| crystal | space group | system | method | remark | result | lab value |
|---|---|---|---|---|---|---|
| CuSbS2 | Pmn21, #31 | (100) facet, 3.9 Å slab | PBE | doubtful | density of states within about 0.2 eV of the Fermi level 0.086 states/eV per atom | - |
| RuAl | P213, #198 | (001) facet, 7.1 Å slab | LDA | - | work function 4.75 eV | - |
| Sb | - | (10-11) film, ca. 11 Å thick, outermost antimony exchanged for indium | PBEsol | doubtful: a label or description may not fit the structure that was computed | work function 3.55 eV | - |
| ordered FeSe0.5Te0.5 | P4mm, #99 | sheet, layer number N = 1 | rev-vdW-DF2 | - | calculated band gap 0.00 eV | - |
| GaAlB3N5 | R3m, #160 | - | PBEsol | - | formation energy -0.89 eV per atom | - |
| WSiGe | Cmmm | Sn substituting for Ge, 25% Sn | r2SCAN | - | density of states within about 0.4 eV of the Fermi level 0.156 states/eV per atom | - |
| θ-Al2Cu | I4/mcm, #140 | (100) facet, 15.2 Å slab | LDA | - | work function 4.56 eV | - |
| ordered CdSe0.75S0.25 | P-43m, #215 | neutral v_{Cd}, calculated in a cell of 32 atoms | revTPSS | doubtful: the moment doesn't fit the electron count, so bands are partly filled on this k-mesh | net spin moment of the cell 0.889 μB; largest spin moment on one atom 0.087 μB | - |
| RuAsP | Pmn21, #31 | (100) facet, 5.8 Å slab | PBEsol | - | mean distance to the nearest neighbour 2.300 Å; distance between the film's outermost nuclei 4.345 Å; shortest distance between two atoms 2.246 Å | - |
| ordered In0.5Al1.5O3 | R3, #146 | - | SCAN | doubtful: it includes the strain energy of another functional's geometry | formation energy -2.97 eV per atom | - |
| B2 NiAl | - | (110) facet, 16.2 Å slab | PBEsol | - | work function 4.86 eV | work function 4.81 eV (CsCl structure (B2), (110) face, photoemission low-energy cutoff) |
| D019 MoCo3 | - | (10-10) facet, 8.8 Å slab | r2SCAN+rVV10 | doubtful: it includes the strain energy of another functional's geometry | surface energy 3.09 J/m² | - |
| PtCdInZn | P4mm | - | PET-MAD-S 1.6 (machine-learned potential) | - | energy of mixing from PtCd2Zn and PtIn2Zn in the P4/mmm structure -33.29 meV/atom | - |
| PbSnSeTe | R3m | - | PET-OMat-S (machine-learned potential) | - | volume 31.6 Å³ per atom | - |
| VW2Si6 | Immm, #71 | (001) facet, 9.5 Å slab | PBEsol | - | work function 4.91 eV | - |
| HfSn2S4Se2 | - | neutral Sn vacancy (next to 3 S and 3 Se) in a sheet, 27-atom cell | HSE06 | - | calculated widest gap near the Fermi level 1.259 eV; calculated gap between filled and empty levels 1.259 eV | - |
| NiAg | P-6m2, #187 | (11-20) facet, 6.8 Å slab | PET-OMat-S (machine-learned potential) | - | surface energy 1.11 J/m² | - |
| TlSbO2 | P4mm, #99 | Pb_{Sb}, 1 in every 8, with -2.25% equibiaxial strain parallel to (001) in the ordered crystal's frame | PBE | - | calculated widest gap near the Fermi level 0.940 eV; calculated gap between filled and empty levels 0.000 eV | - |
| ScV2N2Br | P-6m2, #187 | neutral Br_{i}, calculated in a cell of 24 atoms | PBEsol | - | density of states within about 0.4 eV of the Fermi level 0.615 states/eV per atom; spin polarisation near the Fermi level 8.59 %; net spin moment of the cell 1.271 μB; largest spin moment on one atom 1.255 μB | - |
| hexagonal close-packed Ni | - | (0001) facet, 18.4 Å slab | revPBE | doubtful: it includes the strain energy of another functional's geometry | surface energy 1.68 J/m² | Ni (Fm-3m): mean surface energy 1.94 J/m² (at melting point, in vacuum, zero creep) |
| ScGe2SbSe5 | P3m1, #156 | sheet, 2-layer stack | LDA | doubtful | work function 4.28 eV | - |
| cubic SrZrO3 | - | Ta_{Zr}, 1 out of 8 | LDA | doubtful | substitution energy 1.88 eV | - |
| half-Heusler MnCuSb | - | - | r2SCAN | not the ground state | density of states within about 0.4 eV of the Fermi level 0.309 states/eV per atom; spin polarisation near the Fermi level -2.98 %; largest spin moment on one atom 4.248 μB | ordered moment 3.9 μB (cubic, for Mn, 4.2 K) |
| MgTaNbO6 | P-421m, #113 | - | PBEsol | - | lattice constant a 4.726 Å; lattice constant c 9.165 Å | - |